DFT results

Ni2CoMn in Pmmm, #47, uniaxially strained by +1.5% along [010]
functional: PBE
DOS near EF (about ±0.2 eV): 0.934 states/eV per atom
Fermi velocity averaged over the Fermi surface: 2.683 10⁵ m/s
spin polarisation in the vicinity of the Fermi level: -21.59 %
maximum local spin moment: 3.165 μB
elastic strain energy: 1.347 meV atom⁻¹
uniaxial stress σ (positive in tension): 2.350 GPa

InZn2Zr in P4/mmm, #123
functional: rSCAN
DOS near EF (about ±0.2 eV): 0.320 states/eV per atom
Fermi velocity averaged over the Fermi surface: 6.506 10⁵ m/s

MoW2Nb in Cmm2, #35
functional: LDA (VWN)
DOS near EF (about ±0.2 eV): 0.425 states/eV per atom
Fermi velocity averaged over the Fermi surface: 7.332 10⁵ m/s

AgIrMoW in Pmm2, #25, uniaxially strained by -1.6% along [100]
functional: LDA
DOS near EF (about ±0.2 eV): 0.660 states/eV per atom
Fermi velocity averaged over the Fermi surface: 4.121 10⁵ m/s
uniaxial stress σ (positive in tension): -7.474 GPa

BaMnGe in P4/nmm
functional: vdW-DF-cx
DOS near EF (about ±0.2 eV): 0.476 states/eV per atom
maximum local spin moment: 3.622 μB
expt.: ordered moment = 3.7 μB (for Mn, by neutron diffraction)

rutile WO2
functional: rev-vdW-DF2
DOS near EF (about ±0.2 eV): 0.304 states/eV per atom
Voigt–Reuss–Hill shear modulus: 151.5 GPa
Young's modulus (Voigt–Reuss–Hill average): 388.9 GPa
energy relative to the P63/mmc phase: 23.57 meV atom⁻¹

KLaRu2Se6 in P4/mmm
functional: PBEsol
DOS near EF (about ±0.2 eV): 1.105 states/eV per atom
spin polarisation in the vicinity of the Fermi level: -2.59 %
maximum local spin moment: 0.550 μB

WTa2N3 in P-62m, #189
functional: LDA
DOS near EF (about ±0.2 eV): 0.490 states/eV per atom